DFT results

We ran DFT (PBEsol) on Zn3SeTe2 (C2/c) and found that its mean atomic volume is 21.5 Å³ per atom.
When UCoGa5 (P4/mmm) is calculated with DFT (PBEsol), the mean atomic volume is 16.4 Å³ per atom. Experiment gives it a volume of 17.24 Å³/atom (diffraction).